Computed values

Within OFR2, Sc3SbBi2 (space group P-3m1, #164) is found to have an average volume per atom of 25.9 Å3/atom.
Zn3S2Se (space group P3m1, #156) was studied in DFT-LDA, where its average volume per atom equals 19.4 Å3/atom.
MoNi3Al2 (space group P4/mmm, #123) was studied in HSE, where its average volume per atom equals 12.0 Å3/atom.
Within HSE, Y2SnS4 (space group C2/m, #12) is found to have an average volume per atom of 26.6 Å3/atom.
Within vdW-DF-cx, KHBr2 (space group R-3m, #166) is found to have an average volume per atom of 35.6 Å3/atom.
Within GGA-PBEsol, BaTiRuAs2 (space group I-4m2, #119) is found to have an average volume per atom of 21.2 Å3/atom.
hexagonal delafossite ScCuO2 was studied in PET-OMat-S+D3(BJ) (machine-learned potential), where its average volume per atom equals 12.7 Å3/atom. Experimentally, it has a volume of 12.79 Å³/atom (300 K, diffraction).
TaVMoRu (space group P4mm, #99) (+1% biaxial strain in the (100) plane) was studied in r²SCAN+SOC, where its average volume per atom equals 15.3 Å3/atom.
Within GGA-PBEsol, La4Al3GaO12 (space group P-1) is found to have an average volume per atom of 11.0 Å3/atom.
ordered Mn2FeGe0.5Si0.5 (space group P-4m2, #115) was studied in PET-OMat-S (machine-learned potential), where its average volume per atom equals 11.3 Å3/atom.
Within HSE, CaMg2Se3 (space group Immm) is found to have an average volume per atom of 22.3 Å3/atom.
Within GGA-PBEsol, Mg2HfO4 (space group Fd-3m) (at 12 GPa) is found to have an average volume per atom of 10.6 Å3/atom.